Measurements on Ta (Im-3m) find a Poisson's ratio of 0.35 (annealed), a longitudinal speed of sound of 4.19 km/s (polycrystal, ambient reference value in a shock-compression study), a transverse speed of sound of 2040 m/s (polycrystal) and a Debye temperature of 240 K (calorimetric, limit at 0 K). Within PBEsol, bcc tantalum is found to have a maximum zone-centre vibrational frequency of the computational cell of 169.5 cm⁻¹, a Hill-averaged Poisson ratio of 0.345, a polycrystalline longitudinal elastic wave velocity v_l of 4.255 km s⁻¹, an isotropic aggregate V_S of 2.069 km s⁻¹ and a Θ_D (elastic) of 265.7 K.
B1 sodium fluoride was studied in PBEsol, where its maximum zone-centre vibrational frequency of the computational cell equals 271.6 cm⁻¹.